According to HSE, Au₈Pt (I4/mmm) has a calculated band gap of 0.00 eV. At the PET-OMat-S (machine-learned potential) level, In₆Ca₂SiGe (Amm2) shows a formation energy of -0.12 eV/atom. According to rigid-ion Morse (force field), MnO (R3̄m) (-3.6% biaxial strain in the (0001) plane, other dimensions held) has a highest zone-centre vibration of the computed cell of 664.2 cm⁻¹. At the GGA-PBEsol level, In₂PdNi₂ (P3m1) shows a density of states within about 0.2 eV of the Fermi level of 0.552 states/eV per atom, a shear modulus (Hill average) of 42.00 GPa, a Young's modulus (Hill average) of 113.7 GPa, an elastic constant C11 of 183.3 GPa, an elastic constant C12 of 115.8 GPa and an elastic constant C13 of 79.69 GPa. At the PBE0 level, KYHfTiO6 (F-43m) shows a calculated band gap of 4.52 eV. At the HSE level, Al₃RhMg₂ (R3̄m) shows a formation energy of -0.51 eV/atom. According to vdW-DF2, InV4NiSe8 (F-43m) (remark: doubtful) has a volume of 23.3 Å³/atom. According to r²SCAN, SiO2 (P6222) has a volume of 13.6 Å³/atom. As measured, it has a volume of 13.23 Å³/atom (diffraction).